PET-MAD-S 1.6 (machine-learned potential) predicts that C11b Ni2Ta (+1% [110] uniaxial strain) has a V/N of 13 Å3/atom. In experiments on unstrained Ni2Ta (I4/mmm), the volume is 13.11 Å³/atom (diffraction).